Simulation summary

Formula; Symmetry; Functional; Volume [Å³/atom]; measured
Nb8Pt; I4/mmm; r2SCAN; 18; -
V2Co3Ga; Cmmm; r2SCAN; 12; -
Bi3CuNd5; P6_3/mcm; r2SCAN+rVV10; 29; -
Al2Au2LaMg; P-3m1; r2SCAN; 21; -
BaMg2Zn9; R-3m; r2SCAN; 18; -
Ba2Mg7; R-3m; r2SCAN; 31; -
F7GdHf; P2_1; r2SCAN; 16; -
Na6InSn2; R-3m; r2SCAN; 30; -
Gd2MgTiO6; P21/c; r2SCAN; 12; -
Br6CeCs2Li elpasolite; -; r2SCAN+U; 36; -
BCoNZr; P4/nmm; r2SCAN; 10; -
Ru3Ta2Y; P4/mmm; r2SCAN; 17; -
BaLaFe2O6; P4/mmm; r2SCAN+U; 12; -
thulium oxide selenide; P-3m1; r2SCAN; 16; -
PaCu2Sn; P63/mmc; r2SCAN; 19; -
CuNiP2O7; P-1; r2SCAN+U; 11; -
Sr4RhSb; C2/c; r2SCAN; 36; -
Ag2Br8TlZr; P2/m; r2SCAN+rVV10; 30; -
Cr4Cs2O13; P2_1/c; r2SCAN; 18; volume = 18.00 Å³/atom (293 K, diffraction)
Cl18Cs2Nb6Sr; R-3; r2SCAN+rVV10; 25; -
Ba2Bi2CaCuF14; C2/c; r2SCAN; 16; -
Al4CuPd3Y2; P-4m2; r2SCAN; 18; -
Ge2KTe4; Cm; r2SCAN+rVV10; 36; -
C16H12BClN2; P2_1; r2SCAN+rVV10; 10; -